First-principles data

Task: estimate the HSEsol result for CuFSSr [P4/nmm, No. 129].
Answer: calculated energy gap 2.95 eV
When it is measured, the band gap is 3.1 eV.

Task: estimate the r2SCAN result for GeO₈V₃ [Immm, No. 71].
Answer: calculated energy gap 0.00 eV

Q: What does r²SCANh give for C₂Li₂N₂SSe [P1, No. 1] (P1 chemical order, 56% hetero-pairs)?
A: The calculated energy gap is 5.27 eV.

Task: estimate the r2SCAN result for delafossite CuScO2 [R-3m].
Answer: calculated energy gap 2.47 eV
Experimentally, it has an optical gap of 3.88 eV (3-layer polytype, powder, UV-vis absorption spectra).

Q: What does HSE03 give for zinc palladium boride (Zn₂Pd₆B) [Fm3̄m, No. 225] (in the unit cell of Mg₂Pd₆B)?
A: The calculated energy gap is 0.00 eV.

Q: What does PBEsol give for ScAl2Ga2N5 [Imm2] (Imm2 order with 40% unlike pairs) (remark: doubtful: it relaxed to a cell whose proportions differ from the given one's by over 8%)?
A: The calculated energy gap is 2.55 eV.

Q: What does r2SCAN give for niobium aluminum nitride (Nb₃AlN₂) [P6₃/mmc, No. 194] ((0001)-plane biaxial strain: -2%)?
A: The calculated energy gap is 0.00 eV.

Q: What does HISS give for 3R-TaSe2 [R3m] (at 6 GPa)?
A: The calculated energy gap is 0.00 eV.
As measured, TaSe2 (R3m) at ambient pressure has a band gap of 0 eV (a metal, no gap).

Q: What does HSE06 give for zinc nitride (Zn₂N) [P4₂/mnm, No. 136] (in the unit cell of Co₂N)?
A: The calculated energy gap is 0.00 eV.

Task: estimate the r²SCAN+rVV10 result for W2Ti2STe7 [P3m1].
Answer: calculated energy gap 0.00 eV

Q: What does HSE06 give for B₂Cu₂S₃Se [Pc, No. 7]?
A: The calculated energy gap is 2.55 eV.

Q: What does CAM-B3LYP give for O₂S [P2₁, No. 4] (under 1.5 GPa)?
A: The calculated energy gap is 7.30 eV.

Task: estimate the HSE06 result for B1 CdO (uniaxially strained by -4.5% along [001], zero transverse strain).
Answer: calculated energy gap 0.86 eV
When unstrained CdO (Fm-3m) is measured, the optical gap is 2.3 eV (direct).

Task: estimate the revPBE0 result for BrI [Cmcm, No. 63] ((001)-plane biaxial strain: -2%).
Answer: calculated energy gap 2.99 eV

Q: What does HSE06 give for ScRhGe [P-62m]?
A: The calculated energy gap is 0.00 eV.

Task: estimate the LDA result for C₇H₃F₂N [P2₁/m, No. 11].
Answer: calculated energy gap 3.23 eV

Task: estimate the HSE06 result for Pb2ZnO3 [P-3m1].
Answer: calculated energy gap 0.72 eV

Task: estimate the LDA result for intermetallic Nb₃Ru₄Sn [R3̄m, No. 166].
Answer: calculated energy gap 0.00 eV

Q: What does WC give for Cu₂SiSrTe₄ [I222, No. 23]?
A: The calculated energy gap is 0.00 eV.

Q: What does GW (G₀W₀@PBE) give for beryllium oxide (BeO) [Fm3̄m, No. 225]?
A: The calculated energy gap is 10.85 eV.
In experiments on BeO (wurtzite, P63mc), the band gap is 10.6 eV.

Q: What does HSE06+D3 give for lutetium iodide (LuI₃) [P6₃/m, No. 176] (shear strain of +5.4% between the [0001] and [112̄0] directions)?
A: The calculated energy gap is 3.35 eV.
As measured, unstrained LuI3 (R-3) has a band gap of 4.2 eV.

Task: estimate the HSE06+D3(BJ) result for orthorhombic CuGeO3 [Pmma].
Answer: calculated energy gap 3.34 eV
In the lab, CuGeO3 (Pmma) shows a band gap of 3.5 eV (orthorhombic chain germanate, optical absorption).

Task: estimate the HSE06 result for intermetallic MnNiCu₅ [Cm, No. 8] (remark: not the ground state).
Answer: calculated energy gap 0.00 eV

Task: estimate the HSE06+D3(BJ) result for C20H16Br4FeS8Se8 [P-1] (-0.8% biaxial strain in the (010) plane).
Answer: calculated energy gap 0.00 eV